First-principles data

Crystal & Symmetry & System & Theory & Result & lab value \\
\hline
Sc₂Rh₅AlB₂ & #127 & - & r2SCAN & heat of formation -1.01 eV per atom & - \\
Sb2OS2 & C2 & - & r2SCAN+rVV10 & mean atomic volume 22.3 Å3/atom & Sb2OS2 (P-1): volume 21.36 Å³/atom (diffraction) \\
CaF2-type NiSi₂ & - & - & PBE & magnetic moment per atom 0.00 μB per atom & - \\
RbV₂OTe₂ & #123 & - & r2SCAN+rVV10 & magnetic moment per atom 0.00 μB per atom & - \\
spinel LiV₂O₄ & - & - & r2SCAN & heat of formation -2.61 eV per atom & - \\
MgAl₂S₄ & #156 & no spin & r2SCAN & calculated band gap 1.24 eV & MgAl2S4 (Pnma): band gap 4.14 eV (single crystal, 300 K, optical energy gap) \\
Cs3SbS4 & I-43m & - & r2SCAN+rVV10 & heat of formation -1.08 eV per atom & - \\
CaNiIr & #91 & - & r2SCAN & magnetic moment per atom 0.00 μB per atom & - \\
RbAlF₄ & #189 & - & r2SCAN+rVV10 & mean atomic volume 14.2 Å3/atom & RbAlF4 (P4/mbm): volume 13.75 Å³/atom (diffraction) \\
LaP₅ & #11 & - & r2SCAN & mean atomic volume 22.1 Å3/atom & - \\
KInSn₂S₆ & #12 & - & r2SCAN+rVV10 & mass per unit volume 3.52 g/cm3; cohesive energy (E_coh) 3.69 eV per atom & KInSn2S6 (trigonal): density 3.162 g/cm³ (100 K, calculated from X-ray cell) \\
EuBi2O4Cl & P4/mmm & - & r2SCAN+rVV10 & mass per unit volume 8.29 g/cm3; energy relative to competing phases -90 meV/atom; cohesive energy (E_coh) 4.62 eV per atom & - \\